First-principles data

When undoped TeO3 (R-3c) is measured, the band gap is 3.1 eV (reanalysis of a published diffuse reflectance spectrum).
Task: estimate the r2SCAN result for Zn substituting for Te in TeO3 (space group R-3c) (1 in 8).
Answer: calculated maximum gap around the Fermi energy 1.260 eV and calculated ε(lowest unoccupied) − ε(highest occupied) 0.000 eV

Q: What does mBJ give for the Bi_Sb defect in Ca4Sb2S (space group I-42d) (1 of 8 replaced)?
A: The calculated maximum gap around the Fermi energy is 1.511 eV and the calculated ε(lowest unoccupied) − ε(highest occupied) is 1.511 eV.

Task: estimate the PBEsol result for the Vac_Cl⁰ defect in Li3ClI2 (space group Imm2) (calculated in a cell of 30 atoms).
Answer: calculated maximum gap around the Fermi energy 2.348 eV and calculated ε(lowest unoccupied) − ε(highest occupied) 0.824 eV

Task: estimate the HSE06 result for the Zn_Ga defect in GaKSb4 (space group Pnma) (1 of 8 replaced) (remark: doubtful).
Answer: calculated maximum gap around the Fermi energy 0.765 eV

Q: What does SCAN0 give for BiTl2LaSe4 (space group P2/m)?
A: The calculated maximum gap around the Fermi energy is 1.680 eV and the calculated ε(lowest unoccupied) − ε(highest occupied) is 1.680 eV.

Experimentally, undoped MgSiN2 (wurtzite-type superstructure, orthorhombic, Pna21) has a band gap of 5.6 eV (powder, X-ray absorption and emission spectroscopy).
Q: What does HSE03 give for Na substituting for Mg in orthorhombic MgSiN2 (space group Pna21) (1 in 8)?
A: The calculated maximum gap around the Fermi energy is 3.875 eV, the calculated ε(lowest unoccupied) − ε(highest occupied) is 0.828 eV, the total spin magnetic moment of the cell is 1 μB and the largest atomic spin magnetic moment is 0.450 μB.

Task: estimate the r2SCAN0 result for the Vac_Al⁰ defect (site 2 of 6) in Al6As5Sb (space group Pm) (calculated in a cell of 24 atoms) (remark: doubtful).
Answer: calculated maximum gap around the Fermi energy 1.156 eV, total spin magnetic moment of the cell 0.250 μB and largest atomic spin magnetic moment 0.143 μB

In the lab, Sr2SnO4 (Cmce) shows an optical gap of 4.6 eV (roughly, at an unstated temperature, by optical absorption).
Task: estimate the vdW-DF-C09 result for Sr2SnO4 (space group Cmce).
Answer: calculated maximum gap around the Fermi energy 2.850 eV and calculated ε(lowest unoccupied) − ε(highest occupied) 2.850 eV